Calculated properties

Mn2CoIn in F-43m by GAM (remark: doubtful) => atomic volume 16 Å³ per atom
Zr4Fe7Ge6 in Im-3m, +3% biaxial strain in the (001) plane by PET-OMat-S (machine-learned potential) => atomic volume 15 Å³ per atom
V5In in Cmmm by PBEsol => atomic volume 14 Å³ per atom
Sn4Te3SeH4I4 in R3m by rVV10 => atomic volume 27 Å³ per atom
TiTa3Co8 in P3m1 by PET-OMat-S (machine-learned potential) => atomic volume 13 Å³ per atom
Rh4CuAl5 in P4/mmm, biaxially strained by +2.4% in the (001) plane by BLYP => atomic volume 14 Å³ per atom
RbGaHf2O6 in P4/mmm, pressure: 2.5 GPa by r²SCAN => atomic volume 14 Å³ per atom
Cu7Ag in Fm-3m by PBEsol => atomic volume 12 Å³ per atom
V5Ge in Cmmm, biaxially strained by +0.75% in the (100) plane by PET-OMat-S (machine-learned potential) => atomic volume 14 Å³ per atom
V4InC2As in P-6m2 by HSE06 => atomic volume 12 Å³ per atom
PdCo2Sn4 in C2/m by PBEsol => atomic volume 18 Å³ per atom
Ag5SbS4 in C2/m, [100] axis strained uniaxially by +2% by r²SCAN => atomic volume 20 Å³ per atom [experimental value: unstrained Ag5SbS4 (Cmc21): volume = 20.80 Å³/atom (diffraction)]
MgZr3Pt2 in P4/mmm by r²SCAN => atomic volume 19 Å³ per atom
PbS in Amm2, biaxially strained by +1% in the (001) plane by HSE06 => atomic volume 33 Å³ per atom [experimental value: unstrained PbS (Fm-3m): volume = 26.15 Å³/atom (diffraction)]
C in I4/mmm by rVV10 => atomic volume 7 Å³ per atom [experimental value: C (Fd-3m): volume = 5.67 Å³/atom (323 K, diffraction)]
Ti8AsP3Sb4 in I4/mmm by PBEsol => atomic volume 18 Å³ per atom
NbV2Si in Ama2, biaxially strained by +0.5% in the (100) plane by PBEsol => atomic volume 14 Å³ per atom
Ni2In3 in P-3m1, [0001] axis strained uniaxially by -2.4% by CHGNet 0.3.0 (machine-learned potential) => atomic volume 18 Å³ per atom [experimental value: unstrained Ni2In3 (P-3m1): volume = 17.65 Å³/atom (diffraction)]
ordered Sr0.5Ca1.5Ge3 in Pm by r²SCAN => atomic volume 29 Å³ per atom
monoclinic Y2O3, pressure: 20 GPa by MS1 => atomic volume 12 Å³ per atom [experimental value: Y2O3 (Ia-3) at ambient pressure: volume = 14.87 Å³/atom (diffraction)]
Sr5N2Se2 in C2/m, biaxially strained by +1.5% in the (001) plane by PBEsol => atomic volume 26 Å³ per atom
B2Al5As4Bi3 in R3m by r²SCAN => atomic volume 24 Å³ per atom
cubic Laves phase TiCo2 by r²SCAN => atomic volume 12 Å³ per atom [experimental value: volume = 12.55 Å³/atom (diffraction)]
YWAs3 in P2_1/m by MACE-MPA-0 (machine-learned potential) => atomic volume 30 Å³ per atom